DFT-r2SCAN gives Ta4N5 (space group I4/m) a calculated density of 13.12 g/cm3, a formation energy with respect to competing phases of 50 meV/atom, a cohesive energy per atom of 7.43 eV/atom and a density of states at the Fermi level of 0.16 per eV per atom.
DFT-r2SCAN predicts that the (11-1) surface of RaTi2O5 (space group C2) (remark: perhaps lowered by a distortion) has a surface energy σ of 0.92 J m⁻².
DFT-r2SCAN predicts that KTlO2 (space group P63/mmc) has a G-modulus of 32 GPa and a modulus of elasticity in tension of 86 GPa.
DFT-r2SCAN predicts that the (0001) surface of Y3VO6 (space group R-3) (remark: may be polar) has a surface energy σ of 1.38 J m⁻².
r2SCAN+U gives Cu5Cr2O10 (space group P-1) (remark: without scattering by spins) a κL along a at 300 K (BTE, r2SCAN+U) of 3.03 W/(m·K), a lattice thermal conductivity along the b axis at 300 K (BTE, r2SCAN+U) of 2.12 W/(m·K), a κph ∥ c (300 K, BTE, r2SCAN with Hubbard U) of 2.88 W/(m·K), a largest eigenvalue of κ_lat (r2SCAN+U, phonon BTE, T = 300 K) of 4.00 W/(m·K) and an average κL at 300 K without isotope scattering (r2SCAN+U, phonon BTE) of 2.80 W/(m·K).
DFT-r2SCAN gives GaTiTaO6 (space group Pna21) an incompressibility of 217 GPa.
r2SCAN+rVV10 gives CdMnAl4Se8 (space group P-4) a calculated band gap of 2.53 eV.
DFT-r2SCAN predicts that YRh3Si2 (space group Imma) has a TDDFT absorption depth at 30.4 nm of 14.7 nm, a TDDFT absorption depth at 58.4 nm of 11.3 nm, a reflectivity at 30.4 nm (TDDFT) of 1.76 %, a reflectivity at 58.4 nm (TDDFT) of 9 % and a ratio of the absorption depth at 30.4 nm to that at 58.4 nm of 1.31.
r2SCAN+rVV10 predicts that strontium aluminosilicate (space group C2/c) has a net magnetic moment μ of 0.00 Bohr magnetons per atom.
the bands' velocities (r2SCAN, with PBEsol's spin-orbit correction) predicts that Ta3B2 (space group P4/mbm) has a Drude plasma frequency from r2SCAN, SOC-corrected where applicable of 4.57 eV.
the spin-polarised Bethe-Salpeter equation (on G0W0's levels from HSE06) gives NiV2O4(SeO3)2 (space group P-1) an Edd (lowest exciton, BSE) of 0.97 eV.
DFT-HSE06 gives BaLaFeO4 (space group I4mm) a net magnetic moment μ of 0.00 Bohr magnetons per atom.
DFT-r2SCAN gives Zr3Au2Al (space group Fd-3m) a current spin polarisation (positive for majority spin) of 0.00 %, a lowest plasma frequency ωp along any direction of 1.84 eV, a largest plasma energy ħω_p along any direction of 1.84 eV, a ρ × λ of 30.5 10⁻¹⁶ Ω m², a ρλ figure of merit along the optimum axis of 30.5 10⁻¹⁶ Ω m² and a product of bulk resistivity and mean free path along the least favourable axis of 30.5 10⁻¹⁶ Ω m².
strained cells' levels (r2SCAN, without spin-orbit coupling) gives sulvanite Cu3NbSe4 (space group P-43m) (temperature: 600, bands: hse06, carriers: holes, doping: 19) a deformation potential constant for holes of 0.9 eV.
DFT-r2SCAN gives holmium orthoaluminate (space group Pm-3m) an atomic volume of 9.9 Å^3/atom. Experimentally, HoAlO3 (Pnma) has a volume of 10.16 Å³/atom (diffraction).
r2SCAN+rVV10 gives Tl3CuBr6 (space group P21/c) a G-modulus of 10 GPa and a modulus of elasticity in tension of 27 GPa.
r2SCAN, of the electrons alone, at long wavelengths predicts that K2ZnSi2O6 (space group C2221) has a n_max − n_min of 0.017 and an optical refractive index of 1.598.
r2SCAN+rVV10 gives the (100) surface of Ag5Te4 (space group I4/m) a surface energy σ of 0.45 J m⁻².
r2SCAN+DMFT at 600 K with no U on the anions predicts that IrVO5 (space group Pnma) (double counting: following, bands: r2scan, kelvin: 600, wavelength: 633) has a paramagnetic band gap in the DMFT optical calculation of 0.0 eV, a DMFT reflectance at 633 nm of 17 %, an optical absorption coefficient α at λ = 633 nm (DMFT) of 14.8 per μm, an optical spectral weight ratio SW_DMFT/SW_band (0.5 eV cutoff) of 97 %, a fraction of incident solar energy absorbed by the flat metal surface in DMFT of 70 % and a DMFT luminous transmittance of a 10 nm thick metallic film of 64 %.
DFT-r2SCAN predicts that Pd4Zn9 (space group I-42m) has an atomic volume of 14.3 Å^3/atom.
DFT-r2SCAN gives the (121) surface of Pt6AuZn5 (space group Immm) a surface energy σ of 1.63 J m⁻².
DFT-r2SCAN predicts that ZrTaSb (space group Pnma) has a width of the energy window where the principal components of Re ε differ in sign of 0.00 eV, a C*ab of 4, a CIELAB L* of 77, an a* (CIE 1976 L*a*b*) of 1, a CIE b* of 4 and a minimum principal-axis plasma energy ħω_p,min of 2.67 eV.
r2SCAN, averaged at 300 K, over all directions predicts that PbSi3O8 (space group P3221) has an average effective mass of holes of 6.83 m_0.
DFT-r2SCAN gives GeIrO4 (space group Cmmm) a calculated density of 9.02 g/cm3, a formation energy with respect to competing phases of 99 meV/atom, a cohesive energy per atom of 5.01 eV/atom and a density of states at the Fermi level of 0.24 per eV per atom.
DFT-r2SCAN predicts that LiMg8Au6 (space group R-3) has a formation energy of -0.53 eV/atom.
DFT-r2SCAN predicts that Sc6TeSe5 (space group C2/m) has a net magnetic moment μ of 0.00 Bohr magnetons per atom.
DFT-r2SCAN gives NaB6 (space group Pm-3m) a formation energy of -0.06 eV/atom.
DFT-r2SCAN predicts that ScCuIn2 (space group I4/mmm) has a net magnetic moment μ of 0.00 Bohr magnetons per atom.
DFT-HSE06 gives Mg3FeO4 (space group C2/m) (temperature: 300) a HSE06-BTE ratio of four-phonon to total scattering for heat-conducting modes at T = 300 K of 7.2 % and a HSE06 BTE mean free path Λ50 at 50% thermal conductivity accumulation at 300 K of 41.5 nm.
DFT-r2SCAN predicts that MnP-type molybdenum monoarsenide has an atomic volume of 16.3 Å^3/atom.
DFT-HSE06 gives TiSnO4 (space group I41/amd) a calculated band gap of 3.99 eV.
r2SCAN's bands fitted to HSE06's (with spin-orbit coupling) gives bismuth diselenide (space group C2/m) an input bandgap (HSE06+SOC) of 0.70 eV.